Simulation summary

Crystal & Space group & System & Functional & Remark & Result & measured \\
\hline
MnCd2Bi3S6 & C2/m & - & PBEsol & not the ground state & near-Fermi-level density of states (DOS, window half-width ≈ 0.4 eV) 0.445 states/eV per atom; spin polarization near the Fermi level 1.06 %; max. atomic spin moment m_s 2.734 μ_B & - \\
Cs2PbCl2At2 & I4/mmm, No. 139 & - & PET-MAD-S 1.6 (machine-learned potential) & - & elastic stiffness constant C44 6.02 GPa; isotropic Poisson ratio (VRH) 0.235 & - \\
beta-gallium selenide & - & uniaxial [0001] strain of -0.5% & TASK & - & calculated energy gap 2.22 eV & unstrained GaSe (P63/mmc): band gap = 2.01 eV (295 K, photoluminescence peak) \\
Cd7Cu & Fmmm, No. 69 & - & HSE06 & doubtful: it relaxed to a cell whose proportions differ from the given one's by over 8% & calculated energy gap 0.00 eV & - \\
VMo5Ge2 & P-4m2, No. 115 & - & r2SCAN+rVV10 & doubtful: it includes the strain energy of another functional's geometry & enthalpy of formation -0.24 eV per atom & - \\
Zr4B2SbS & P-6m2, No. 187 & - & r2SCAN & - & volume 17.8 Å^3/atom & - \\
CuIn3As2Se2 & P-4m2, No. 115 & - & PET-MAD-S 1.6 (machine-learned potential) & - & bulk modulus K 57 GPa & - \\
Rh8Cu & I4/mmm, No. 139 & - & r2SCAN & - & volume 13.6 Å^3/atom & - \\